Computed values

[r2SCAN+rVV10] rhombohedral HgNaAs7O18 (R3m, #160): atomic volume = 11 A^3/atom
[r2SCAN] rhombohedral Al7Nb2Ta4 (R-3m, #166): atomic volume = 16 A^3/atom
[r2SCAN] monoclinic GaPt4Ir2Th2 (C2/m, #12), no spin: atomic volume = 19 A^3/atom
[r2SCAN] orthorhombic PbNb6Te (Cmcm, #63): atomic volume = 22 A^3/atom
[r2SCAN+U] V2Si4O13 (C2): atomic volume = 14 A^3/atom
[r2SCAN] K3IrO5 (P1): atomic volume = 18 A^3/atom
[r2SCAN] tetragonal Nb2SiBAs2 (P-4m2, #115): atomic volume = 15 A^3/atom
[r2SCAN] tetragonal AlAgSi2As4 (I-4, #82): atomic volume = 22 A^3/atom
[r2SCAN+rVV10] tetragonal dizirconium silicide (Zr2Si) (I4/mcm, #140): atomic volume = 19 A^3/atom [measured: volume = 19.39 Å³/atom (diffraction)]
[r2SCAN+rVV10] β′-arsenic telluride: atomic volume = 29 A^3/atom [measured: As2Te3 (C2/m): volume = 28.35 Å³/atom (300 K, diffraction)]
[r2SCAN] Th2Cu3Ag (P6/mmm): atomic volume = 20 A^3/atom
[r2SCAN] tetragonal ordered Ni4Ga0.5Al0.5 (P4/mmm, #123): atomic volume = 11 A^3/atom
[r2SCAN] NiBO3 (Cmcm): atomic volume = 9 A^3/atom
[r2SCAN] rhombohedral ordered Rb0.5Li0.5Ba0.5Ca0.5H3 (R3, #146): atomic volume = 16 A^3/atom
[r2SCAN] SrCa3Lu8O16 (Pmn21): atomic volume = 13 A^3/atom
[r2SCAN] orthorhombic Au7Hf2Y (Pmmn, #59): atomic volume = 19 A^3/atom